{"formula": "Hf6ON", "sg": "R-3", "xc": "DFT (r2SCAN)", "atomic volume [Å^3/atom]": 17.2}
{"formula": "delafossite CuAlO2", "sg": "R-3m", "xc": "DFT (r2SCAN)", "atomic volume [Å^3/atom]": 9.9, "experiment": "volume 10.04 Å³/atom (diffraction)"}
{"formula": "MoIn3O7", "sg": "#4", "xc": "r²SCAN+U", "atomic volume [Å^3/atom]": 12.1}
{"formula": "Al3PdSc3Si2", "sg": "#189", "xc": "r²SCAN+rVV10", "atomic volume [Å^3/atom]": 17.0}
{"formula": "Cd2P2O7", "sg": "#2", "xc": "r²SCAN+rVV10", "atomic volume [Å^3/atom]": 11.9, "experiment": "volume 12.12 Å³/atom (292 K, diffraction)"}
{"formula": "GaCo5Y5", "sg": "#63", "xc": "DFT (r2SCAN)", "atomic volume [Å^3/atom]": 19.8, "experiment": "volume 19.80 Å³/atom (diffraction)"}
{"formula": "In3CuSe5", "sg": "#1", "xc": "r²SCANh", "atomic volume [Å^3/atom]": 27.3}
{"formula": "cotunnite (PbCl2)", "xc": "r²SCAN+rVV10", "atomic volume [Å^3/atom]": 25.8, "experiment": "volume 25.91 Å³/atom (diffraction)"}
{"formula": "Bi2Au2K", "sg": "#139", "case": "spin-restricted", "xc": "DFT (r2SCAN)", "atomic volume [Å^3/atom]": 29.6}
{"formula": "Pb3Sc2Na3", "sg": "#193", "xc": "DFT (r2SCAN)", "atomic volume [Å^3/atom]": 27.5}
{"formula": "Ti3Se3S", "sg": "#8", "xc": "r²SCAN+rVV10", "atomic volume [Å^3/atom]": 19.0}
{"formula": "V2CN", "sg": "R-3m", "xc": "DFT (r2SCAN)", "atomic volume [Å^3/atom]": 8.8}
{"formula": "Ga8TlPd16Zr7", "sg": "#225", "xc": "DFT (PBEsol)", "atomic volume [Å^3/atom]": 16.2}
{"formula": "IrErP", "sg": "#62", "xc": "DFT (r2SCAN)", "atomic volume [Å^3/atom]": 16.6}
{"formula": "ZnCu2GeTe2Se2", "sg": "#5", "xc": "r²SCAN+rVV10", "atomic volume [Å^3/atom]": 24.0}
{"formula": "Co15Mn2Tm2", "sg": "#166", "xc": "DFT (r2SCAN)", "atomic volume [Å^3/atom]": 12.7}